* rhombohedral Rh₄NiSi₂ (0001) surface [R3̄m, #166], 13.1 Å film: r²SCAN+rVV10 DOS within ~0.2 eV of EF 0.727 states/eV per atom, spin polarization near the Fermi level -45.12 %, highest spin magnetic moment among all atomic sites 0.859 μ_B
* triclinic ordered Mg₀.₁Cd₀.₁Zn₀.₈Te [P1, #1]: LDA+U calculated largest Eg near the Fermi energy 1.080 eV, calculated ε(lowest unoccupied) − ε(highest occupied) 1.080 eV
* cubic SrSnF₆ (001) surface [Fm3̄m, #225], 4.4 Å film: PBEsol+D3(BJ) conduction band minimum below the vacuum level 3.27 eV
* monoclinic Ba₂CuP₂O₈ (001) surface [C2/m, #12], 19.8 Å film: HISS (remark: not the ground state) conduction band minimum below the vacuum level 2.69 eV
* hexagonal MgSc₂B₆ (101̄0) surface [P6/mmm, #191], 9.3 Å film: DFT (PBEsol) γ_surf 3.12 J m-2
* tetragonal BaScSn (100) surface [P4/nmm, #129], 7.4 Å film: EV93 DOS within ~0.2 eV of EF 1.393 states/eV per atom
* Ba₃Au₂Ge₄, (001) surface slab, about 9 Å thick (on the ordered crystal's own axes), with Sr for the outermost Ba: r2SCAN meta-GGA DOS within ~0.2 eV of EF 0.642 states/eV per atom
* monoclinic BeHg₅Te₆ [Cm, #8], gold substitutional on mercury (AuHg) (site 1 of 3), 1 in 15: PET-OMat-S+D3(BJ) (machine-learned potential) ΔE_sub 0.37 eV
* tetragonal Y₂ZrAs₃ (110) surface [I4/mmm, #139], 5.6 Å film: PET-OMat-S (machine-learned potential) γ_surf 0.63 J m-2
* monoclinic ordered Sn₀.₅Ge₀.₅Se₂ [Pc, #7], neutral selenium vacancy defect (VSe) (site 3 of 4), 36-atom cell, from the pure elements: r²SCAN+D3(BJ) (remark: doubtful: it includes the strain energy of another functional's geometry) formation energy 1.45 eV
* rhombohedral ScZr₃Ru₄ (101̄0) surface [R3̄m, #166], 6.6 Å film: vdW-DF-C09 workfunction 3.24 eV
* hexagonal Ru₂CoNi [P6̄m2, #187]: DFT-LDA (remark: doubtful: it includes the strain energy of another functional's geometry) ΔHf 0.13 eV/atom
* tetragonal MgTiNi₂Sb₂ [I4̄2d, #122], cobalt substitutional on nickel (CoNi), 1 in 8: DFT (PBEsol) (remark: doubtful: it relaxed to a cell whose proportions differ from the given one's by over 8%) ΔE_sub 0.41 eV
* monoclinic GaAlO₃ [Cm, #8], neutral oxygen vacancy defect (VO) (site 1 of 9), 30-atom cell: HISS calculated largest Eg near the Fermi energy 4.636 eV, calculated ε(lowest unoccupied) − ε(highest occupied) 4.636 eV; vs lab value: GaAlO3 (alloy, R-3c): band gap 6.45 eV (film, XPS energy-loss onset)
* FeCo₄Ge, (100) surface slab, about 15 Å thick (on the ordered crystal's own axes): HISS calculated energy gap 0.00 eV
* orthorhombic ordered GaP₀.₆As₀.₄ (100) surface [Imm2, #44], 5.9 Å film: r²SCAN+D4 IP 5.49 eV
* orthorhombic ZrRuIn [Cmcm, #63]: PET-OMat-S (machine-learned potential) frequency of the lowest Γ-point optical mode (negative values denote imaginary frequencies) 100.3 cm⁻¹
* monoclinic CaY₂HfP₄ [P2/m, #10], neutral yttrium vacancy defect (VY) (site 2 of 2), 32-atom cell: DFT (PBEsol) DOS within ~0.4 eV of EF 0.376 states/eV per atom
* monoclinic ordered Hf₀.₅Ti₀.₅Ge₀.₂₅Si₁.₇₅ [C2, #5], arsenic substitutional on germanium (AsGe), 1 in 4: DFT (PBEsol) DOS within ~0.4 eV of EF 0.320 states/eV per atom
* monoclinic BeZnCd₄Te₆ [Cm, #8]: PET-MAD-S 1.6 (machine-learned potential) ΔHf -0.56 eV/atom
* rhombohedral LuY₂Fe₆Co₃ [R3̄m, #166]: DFT (PBEsol) DOS within ~0.4 eV of EF 1.104 states/eV per atom, spin polarization near the Fermi level -35.68 %, highest spin magnetic moment among all atomic sites 2.084 μ_B, enthalpy of mixing ΔH_mix from the R3̄m end members LuY₂Fe₉ and LuY₂Co₉ 6.320 meV/atom
* rhombohedral Mg₄Rh₃Ni [R3̄m, #166], neutral magnesium vacancy defect (VMg) (next to 3 Ni and 5 Rh), 32-atom cell, from the pure elements: HSE06 hybrid DFT (remark: doubtful: it includes the strain energy of another functional's geometry) formation energy 3.61 eV
* LaZnAl [Imm2], (100) surface, 6.9 Å film: r²SCAN+D4 DOS within ~0.2 eV of EF 0.768 states/eV per atom
* monoclinic In₂GaAl₃Sb₆ [Pm, #6]: r2SCAN meta-GGA lattice parameter a 7.704 Å, lattice parameter b 4.447 Å, c-axis length 10.91 Å